Experiment gives unstrained MgGeO3 (Pbca) an optical gap of 5.68 eV (polycrystal, 295 K, diffuse reflectance). We ran optB88-vdW on post-perovskite MgGeO3 (-1% biaxial strain parallel to (001)) and found that its calculated direct band gap is 2.974 eV.

We ran r2SCAN on Hg3AsI3 (Pm) and found that its average volume per atom is 37.6 Å^3/atom.

We ran PBEsol on Ru2RhCo4Ni (P4/mmm) and found that its ρ is 10.93 g/cc, its mean NN distance is 2.503 Å, its a-axis lattice constant is 3.603 Å, its unit cell dimension c is 7.018 Å and its average distance from the Ru site to its 12 nearest neighbors is 2.526 Å.

We ran r2SCAN on La3RhCd3Sn2 (P-62m) and found that its DOS within ~0.2 eV of E_F is 0.453 states/eV per atom.

When Pu4BiPb3 (Pm-3m) is calculated with PBEsol (remark: not the ground state), the magnetic moment per atom is 2.67 μB/atom.

We ran PBEsol on CaGdSeS (P4mm) (remark: not the ground state) and found that its incompressibility is 70 GPa.

When Zr2Rh4FeNi (Cmmm) is calculated with MACE-MPA-0 (machine-learned potential) (remark: without LO-TO splitting), the highest-frequency Γ mode without LO–TO splitting is 223 cm^-1.

When Zn3Hg5Se4Te4 (P3m1) (ordered, space group Cm, 50% unlike pairs) is calculated with SOGGA11, the average electron effective mass is 0.05 m_e.

We ran OFR2 on HfSn7B4N4 (Cm) (remark: doubtful: it includes the strain energy of another functional's geometry) and found that its formation energy from the elements is 0.15 eV/atom.

We ran PBEsol on NiCuAl (Imma) and found that its DOS within ~0.2 eV of E_F is 0.500 states/eV per atom.

When ordered Mg0.25Cd0.75Se (P21/m) (constrained to the MgCd3S4 lattice) is calculated with PBEsol, the DOS within ~0.4 eV of E_F is 0.185 states/eV per atom.

We ran BEEF-vdW on Hf2NbGe2 (P4/mbm) and found that its DOS within ~0.2 eV of E_F is 0.442 states/eV per atom.

When C2H2Cl4 (P21/c) is calculated with r2SCAN (remark: doubtful), the reciprocal of the direction-averaged inverse hole effective mass is 3.078 m_e.

When Ge5SnSe4Te2 (Pmm2) is calculated with r2SCAN, the formation energy from the elements is 0.07 eV/atom.

As measured, SrCl2 (Fm-3m) has a band gap of 7.5 eV. We ran HSE06+D3 on SrCl2 (P63/mmc) and found that its calculated bandgap energy is 5.04 eV.

We ran MACE-MPA-0 (machine-learned potential) on Zr4Ti2WBi (Amm2) and found that its incompressibility is 106 GPa.

When SrCaSnPbTe4 (P2/m) (+2% uniaxial strain parallel to [010]) is calculated with HSE06, the calculated bandgap energy is 1.70 eV.

When In4NPAs2 (P-4m2) is calculated with r2SCAN, the a-axis lattice constant is 4.098 Å, the unit cell dimension c is 11.45 Å, the ρ is 5.647 g/cc and the mean NN distance is 2.462 Å.

When ZrNi4Sb (F-43m) is calculated with PBEsol, the a-axis lattice constant is 6.849 Å, the ρ is 9.257 g/cc, the mean NN distance is 2.553 Å, the shortest Sb–neighbor distance in the first coordination shell is 2.841 Å and the longest Sb bond length in the first coordination shell is 2.966 Å.

When In6GaAs7 (R3) is calculated with evGW0@r²SCAN, the calculated direct band gap is 0.402 eV.

We ran r2SCAN on KCu2PSe4 (I222) and found that its ρ is 4.183 g/cc, its mean NN distance is 2.394 Å, its a-axis lattice constant is 6.331 Å, its unit-cell parameter b is 7.638 Å, its unit cell dimension c is 8.424 Å and its average distance from the Cu site to its 2 nearest neighbors is 2.296 Å.

When C5H6N2O5 (P-1) is calculated with GW (G0W0 from r²SCAN), the calculated direct band gap is 5.350 eV.

We ran LDA on Nb3Se2 (I4/mmm) (+3% biaxial strain in the (001) plane, other dimensions held) and found that its DOS within ~0.2 eV of E_F is 0.491 states/eV per atom.

When MgCd7S5Se3 (P3m1) is calculated with PBEsol, the average electron effective mass is 0.10 m_e.

Measurements on VPt3 (I4/mmm) find a = 3.861, c = 7.824 Å (diffraction). When TiAl3-type VPt3 is calculated with PBEsol, the ρ is 18.35 g/cc, the mean NN distance is 2.715 Å, the a-axis lattice constant is 3.840 Å, the unit cell dimension c is 7.810 Å and the average distance from the Pt site to its 12 nearest neighbors is 2.731 Å.

When Pb4SnS2Se3 (R-3m) (+1% biaxial strain parallel to (0001)) is calculated with r2SCAN, the a-axis lattice constant is 4.332 Å, the unit cell dimension c is 51.99 Å, the ρ is 7.360 g/cc, the mean NN distance is 3.021 Å, the shortest Pb–neighbor distance in the first coordination shell is 3.008 Å and the longest Pb bond length in the first coordination shell is 3.090 Å.

When Lu9Al3SO2 (P-3m1) is calculated with SevenNet-l3i5 (machine-learned potential), the average volume per atom is 20.6 Å^3/atom.

We ran LDA on Mn3Cu3Se8 (R-3m) (spins parallel) and found that its average volume per atom is 17.7 Å^3/atom.

We ran SevenNet-0 (machine-learned potential) on Ta4NbFe (C2/m) and found that its average volume per atom is 17.1 Å^3/atom.

When MgAg2SiS2Se2 (C2) is calculated with PBEsol (remark: without LO-TO splitting), the highest-frequency Γ mode without LO–TO splitting is 484 cm^-1.

When CdS2O7 (P-1) is calculated with HSE06, the calculated direct band gap is 6.374 eV.

When beta-Nb2C (shear strain of +3.38% between the [11-20] and [1-100] directions) is calculated with WC, the DOS within ~0.2 eV of E_F is 0.449 states/eV per atom.